First-principles data

With DFT (r2SCAN), we obtain for USiAsO in Pmmn a volume of 18.3 Å³ per atom.
Calculations on KHg5Br11 in C2/m with r2SCAN+rVV10 yield a volume of 31.2 Å³ per atom.
Calculations on monoclinic Sc2Hf2Zr5 in C2/m, no. 12 with DFT (r2SCAN) yield a volume of 23.3 Å³ per atom.
With DFT (r2SCAN), we obtain for BaPdAuIn2 in P4/nmm a volume of 25.6 Å³ per atom.
Calculations on Al2SiO in I-42d with DFT (r2SCAN) yield a volume of 15.5 Å³ per atom.
Calculations on orthorhombic Nb2N3 in Pnma, no. 62 with DFT (r2SCAN) yield a volume of 10.0 Å³ per atom.
Calculations on SrGa2Ge2 in Pnma with DFT (r2SCAN) yield a volume of 22.9 Å³ per atom.
As measured, UIr (P21) has a volume of 20.57 Å³/atom (diffraction). Calculations on orthorhombic UIr in Cmcm, no. 63 with DFT (r2SCAN) yield a volume of 21.2 Å³ per atom.
Calculations on orthorhombic GeSbTe in Pnna, no. 52 with r2SCAN+rVV10 yield a volume of 32.4 Å³ per atom.
With r2SCAN+rVV10, we obtain for Cs2K2TiO4 in I-42m a volume of 25.6 Å³ per atom.
Calculations on cubic LaFeF6 in Fm-3m, no. 225 with r2SCAN+U yield a volume of 19.5 Å³ per atom.
Calculations on tetragonal K2BaSnTe4 in I-42m, no. 121 with r2SCAN+rVV10 yield a volume of 36.8 Å³ per atom.
With DFT (r2SCAN), we obtain for monoclinic Sc6BiAs2Te3 in C2/m, no. 12 a volume of 24.1 Å³ per atom.
With DFT (r2SCAN), we obtain for orthorhombic CaY5In6 in Immm, no. 71 a volume of 26.7 Å³ per atom.
With r2SCAN+rVV10, we obtain for Tl2MnNp2S6 in C2/m a volume of 26.9 Å³ per atom.
Calculations on Mn5VO12 in C2/m with r2SCAN+U+rVV10 yield a volume of 10.5 Å³ per atom.
Calculations on trigonal Zr3Te4S2 in P3m1, no. 156 with r2SCAN+rVV10 yield a volume of 28.2 Å³ per atom.
With DFT (r2SCAN), we obtain for tetragonal Ca2Pt4SnGe3 in P-4m2, no. 115 a volume of 19.6 Å³ per atom.
With DFT (r2SCAN), we obtain for tetragonal YRhZnSi2 in I-4m2, no. 119 a volume of 16.4 Å³ per atom.
Calculations on trigonal CsGaAsH in P3m1, no. 156 with r2SCAN+rVV10 yield a volume of 24.0 Å³ per atom.
Calculations on rhombohedral Y8CAs3Te4 in R-3m, no. 166 with r2SCAN+rVV10 yield a volume of 25.6 Å³ per atom.
With DFT (r2SCAN), we obtain for monoclinic V2W5Mo5 in C2/m, no. 12 a volume of 15.3 Å³ per atom.
Calculations on tetragonal CoRuRh2 in P4/mmm, no. 123 with DFT (r2SCAN) yield a volume of 13.1 Å³ per atom.
Calculations on Sr5Sn2 in C2/c with DFT (r2SCAN) yield a volume of 42.4 Å³ per atom.